Compound, Symmetry, Case, Method, Remark, Result, observed
NbPd6Cu, "Amm2, no. 38", +2% biaxial strain in the (010) plane, r²SCAN, -, maximum distance from Pd to its first-shell neighbors 2.961 Å; strain perpendicular to the (010) plane -1.584 %, -
TlSeS, P21/c, at 3 GPa, rev-vdW-DF2, -, maximum distance from S to its first-shell neighbors 2.579 Å, -
C6H8Te4, "P1, no. 1", at 4 GPa, r2SCAN+rVV10, -, me* 0.73 m₀, -
SrBi2O6, "P-31m, no. 162", "+3% uniaxial strain along [11-20], other dimensions held", GW (G₀W₀@r2SCAN), -, calculated band gap Eg 2.61 eV, "unstrained SrBi2O6 (PbSb2O6 type, P-31m): band gap 1.93 eV"
carbon dioxide, "Cmce, no. 64", -, LDA, -, V/N 12.4 Å3/atom, "CO2 (Pa-3): volume 14.82 Å³/atom (150 K, diffraction)"
C10H8Cl2F2N2Pt, "P-1, no. 2", at 1.5 GPa, r2SCAN+D3(BJ), doubtful, harmonic mean of the directional hole effective masses 7.035 m₀, -
AuZnInSe3, "Cm, no. 8", -, PBEsol, -, mean distance between the gold site and the 4 closest atoms 2.574 Å, -
ZrSc5Ru8In2, "P2/m, no. 10", -, N12, -, DOS within ~0.4 eV of EF 0.832 states/eV per atom, -